First-principles data

Formula  Symmetry  System  Method  Remark  Result  expt.
Nb5WC3  P3m1  neutral C interstitial, 36-atom cell  r²SCAN  -  maximum atomic displacement in the host lattice 0.144 Å  -
VSrO3(010) surface  P21/m  4.0 Å film  HSEsol  -  largest local magnetic moment (spin contribution) 0.771 μ_B  -
In5Cu2Sr(001) surface  C2/m  12.1 Å film  PBEsol  -  vacuum work function 4.25 eV  -
Ag2GeTe3(010) surface  Cc  20.0 Å film  r²SCAN+rVV10  doubtful: it includes the strain energy of another functional's geometry  E_surf 0.40 J m⁻²  -
Sr2Cu3O5  Cmmm  Rb substituting for Sr, 1 in 8  PBEsol  -  mean density of states in a window of roughly ±0.4 eV centred on EF 0.288 states/eV per atom  -
baddeleyite-type TaNO(110) surface  -  7.0 Å film  r²SCAN  -  E_vac − E_VBM 5.59 eV  -
SnGaNi  F-43m  substitutional In on the Ga site, 1 in 8  LDA  doubtful: it includes the strain energy of another functional's geometry  ΔE_sub 0.33 eV  -
ordered GeMgSe0.5STe0.5  Cm  -  B3LYP  -  strong-absorption edge at α = 10 × 10⁴ cm⁻¹ 2.508 eV; R at 589 nm 34.91 %; optical constant n at 589 nm 3.885; optical extinction coefficient at a wavelength of 589 nm 0.095; optical constant n at 193 nm 1.874; optical extinction coefficient at a wavelength of 193 nm 2.058  -
NiNbGe(100) surface  Pnma  6.2 Å film  LDA  -  vacuum work function 4.74 eV  -
ilmenite-type zinc metasilicate  R-3  -  r²SCAN  -  cell volume per atom 9.0 Å³ per atom  ZnSiO3 (C2/c): volume 11.05 Å³/atom (diffraction)
AlIn2Se3  P1  -  MACE-MPA-0+D3(BJ) (machine-learned potential)  -  K0 24 GPa  -
ordered FrBr0.4I0.6(110) surface  C2/m  20.3 Å film  r²SCAN+rVV10  -  electron affinity 1.63 eV  -